Benchmark for Sr3AlAs3 (Cmce)

Volume. Experiment gives 28.48 Å³/atom (200 K, diffraction). Calculations give 28.82 Å³/atom with r2SCAN, 28.45 Å³/atom with r2SCAN+rVV10, 29.27 Å³/atom with PBE, 28.8 Å³/atom with HSE06, 27.99 Å³/atom with PBEsol and 28.03 Å³/atom with PET-OMAD-S (machine-learned potential).